Computed values

Crystal  Symmetry  Theory  Result  measured
tetragonal LaC$_{2}$  I4/mmm, tetragonal  RPBE  unit-cell parameter a 3.992 Å; length of lattice vector c 6.608 Å  a = 3.94, c = 6.572 Å (body-centred tetragonal)
PrB6  Pm-3m  B3LYP  unit-cell parameter a 4.153 Å  a = 4.129 Å (CaB6 type)
ZnAs$_{2}$  P2$_{1}$/c, monoclinic  SCAN  unit-cell parameter a 9.245 Å; unit-cell edge length b 7.693 Å; length of lattice vector c 8.015 Å; β angle 102.52 °  a = 9.287, b = 7.691, c = 8.01 Å (X-ray diffraction, on the paper's own axes)
Sn$_{4}$As$_{3}$  R-3m, rhombohedral  HSEsol  unit-cell parameter a 4.046 Å; length of lattice vector c 36.599 Å  a = 4.087, c = 36.045 Å (X-ray diffraction)
CuAl2-type FeGe$_{2}$  -  DFT (r2SCAN)  unit-cell parameter a 5.911 Å; length of lattice vector c 4.918 Å  a = 5.908, c = 4.957 Å (C16)
B$_{6}$P  R-3m, rhombohedral  rVV10  unit-cell parameter a 6.000 Å; length of lattice vector c 11.860 Å  a = 5.984, c = 11.85 Å (rhombohedral, hexagonal axes)
orthorhombic CuTe  -  r2SCAN+D3  unit-cell parameter a 3.215 Å; unit-cell edge length b 3.974 Å; length of lattice vector c 7.006 Å  a = 3.1, b = 4.02, c = 6.86 Å (diffraction, on the paper's own axes)
rock salt RbCl  Fm-3m, cubic  LAK  unit-cell parameter a 6.546 Å  a = 6.53 Å (NaCl type)
OsGe$_{2}$  C2/m, monoclinic  OFR2  unit-cell parameter a 8.970 Å; unit-cell edge length b 3.106 Å; length of lattice vector c 7.667 Å; β angle 119.19 °  -
SrFe2As2  I4/mmm  DFT (PBEsol)  unit-cell parameter a 3.920 Å; length of lattice vector c 11.281 Å  a = 3.924, c = 12.364 Å (diffraction)
Heusler Ni$_{2}$TiAl  -  DFT (PBE)  unit-cell parameter a 5.900 Å  a = 5.865 Å (L2_1)
GaBr$_{3}$  P2$_{1}$/c, monoclinic  rVV10  unit-cell parameter a 8.875 Å; unit-cell edge length b 5.503 Å; length of lattice vector c 10.888 Å; β angle 107.53 °  -
B2 LaMg  Pm-3m, cubic  HSEsol  unit-cell parameter a 3.940 Å  a = 3.963 Å (CsCl type)
Pt  Fm-3m  revPBE+D3  unit-cell parameter a 3.906 Å  a = 3.9 Å (fcc, 298 K)
ZrPt  Cmcm, orthorhombic  DFT (r2SCAN)  unit-cell parameter a 3.441 Å; unit-cell edge length b 10.397 Å; length of lattice vector c 4.280 Å  -
Heusler Co$_{2}$FeGe  -  r2SCAN+rVV10  unit-cell parameter a 5.686 Å  a = 5.743 Å
monoclinic KClO3  P21/m  DFT (r2SCAN)  unit-cell parameter a 4.654 Å; unit-cell edge length b 5.564 Å; length of lattice vector c 6.909 Å; β angle 108.06 °  a = 4.657, b = 5.591, c = 7.099 Å (single crystal, single-crystal X-ray diffraction, on the paper's own axes)
ZrS$_{3}$  P2$_{1}$/m, monoclinic  hybrid DFT (HSE06)  unit-cell parameter a 5.172 Å; unit-cell edge length b 3.633 Å; length of lattice vector c 9.690 Å; β angle 96.55 °  a = 5.124, b = 3.624, c = 8.98 Å (diffraction, on the paper's own axes)
alpha-SrSiO3  C2/c  AM05  unit-cell parameter a 12.374 Å; unit-cell edge length b 7.168 Å; length of lattice vector c 10.891 Å; β angle 111.69 °  a = 12.305, b = 7.129, c = 10.861 Å (single crystal, single-crystal diffraction, on the paper's own axes)
zinc blende AlN  -  revPBE  unit-cell parameter a 4.424 Å  a = 4.38 Å (zincblende)
pyrite-type OsS$_{2}$  -  DFT (r2SCAN)  unit-cell parameter a 5.640 Å  a = 5.63 Å (C2 (pyrite type), diffraction)
UN  Fm-3m, cubic  optB86b-vdW  unit-cell parameter a 4.846 Å  a = 4.89 Å
β-PbF$_{2}$  -  HSE06+D3  unit-cell parameter a 5.905 Å  a = 5.93 Å (β, fluorite, 298 K)
K2CuNbS4  Fddd  r2SCAN+D3  unit-cell parameter a 5.522 Å; unit-cell edge length b 12.935 Å; length of lattice vector c 22.824 Å  a = 5.585, b = 13.132, c = 23.126 Å (diffraction, on the paper's own axes)